Formula; Symmetry; Case; Functional; Remark; Result; measured
hexagonal AlNW₂; P6₃/mmc, No. 194; (11-20) plane strained biaxially by -2%; PET-OMat-S (machine-learned potential); -; "strain-induced change in total energy 13.14 meV/atom; direction-averaged in-plane stress σip (positive for tension) -8.156 GPa"; -
hexagonal HgInO₂; P6₃/mmc, No. 194; -; MACE-MPA-0 (machine-learned potential); -; softest optical mode frequency at q = 0 (negative if unstable) -83.10 1/cm; -
zinc-blende indium monoarsenide; F-43m, No. 216; (001) plane strained biaxially by -3%; revPBE+D3(BJ); "doubtful: the smearing may have much effect on the result; without LO-TO splitting"; highest phonon wavenumber at q = 0 (without LO–TO splitting) 227 1/cm; unstrained InAs (F-43m): highest zone-centre phonon = 214.8 cm⁻¹
BaZrTe6; Amm2; -0.75% biaxial strain in the (001) plane; PBE+D3(BJ); -; average volume per atom 29.9 Å^3/atom; -
Na2NiAlF7; Imma; +3.6% shear strain between [100] and [001]; LDA; -; net magnetization 0.18 μB/atom; unstrained Na2NiAlF7 (Imma): saturation moment per atom = 0.00755 μB (spontaneous moment, extrapolated to 0 K, magnetisation)
tetragonal AuCl₆Cs₂P; P4/mmm, No. 123; -; PET-MAD-S 1.6 (machine-learned potential); -; formation energy from the elements -1.22 eV per atom; -
monoclinic Co₂RuSi₈Ti; P2/m, No. 10; pressurized to 4 GPa; PBEsol; -; average volume per atom 13.6 Å^3/atom; -
rhombohedral BiLiTe₂; R3m, No. 160; -; PBE; -; average volume per atom 39.0 Å^3/atom; -
W2MoSi6; C222; -; PBE; -; "cell parameter a 4.616 angstrom; cell length b 8.005 angstrom; length of lattice vector c 6.637 angstrom; density 8.561 g/cm^3; average nearest-neighbor distance ⟨dNN⟩ 2.574 angstrom; shortest bond length from Si to its first coordination sphere 2.567 angstrom"; -
tetragonal CuIn₅Se₈; P-42m, No. 111; (001) plane strained biaxially by +2%; PET-OMAD-S (machine-learned potential); -; "strain-induced change in total energy 2.741 meV/atom; direction-averaged in-plane stress σip (positive for tension) 0.786 GPa"; -
orthorhombic AlB₃N₄; Imm2, No. 44; pressurized to 6 GPa; LDA; -; conduction-band effective mass 1.60 mₑ; -
inverse spinel magnesium gallium oxide; Imma, No. 74; -; PBE+D3(BJ); -; conduction-band effective mass 0.27 mₑ; -